First-principles data

Sr2Li2CoO2S2 (I4/mmm, No. 139), +1.5% uniaxial deformation along [001], cell otherwise fixed by hybrid DFT (HSE06) → calculated energy band gap 0.0 eV
BeTe (beryllium telluride) (P42/mnm, No. 136) by DFT-PBEsol → calculated energy band gap 1.8 eV [lab value: BeTe (F-43m): band gap 2.8 eV (indirect)]
SrLa2InN (strontium lanthanum indium nitride) (P4/mmm, No. 123) by DFT (LDA) → calculated energy band gap 0.0 eV
LiGaS2 (I-42d), on the lattice of LiInS2 by GW (G₀W₀@r2SCAN) → calculated energy band gap 4.2 eV [lab value: unstrained LiGaS2 (orthorhombic Pna21): band gap 4.15 eV (single crystal, optical absorption)]
NaAu (Fm-3m) by ωB97X → calculated energy band gap 4.6 eV
intermetallic NbPt2Al (P4/mmm, No. 123) by hybrid DFT (HSE06) → calculated energy band gap 0.0 eV
intermetallic HfZr4Ag (P4/mmm, No. 123) by hybrid DFT (HSE06) → calculated energy band gap 0.0 eV
Al3GaS4Te2 (Cm, No. 8) by evGW0@PBEsol → calculated energy band gap 3.5 eV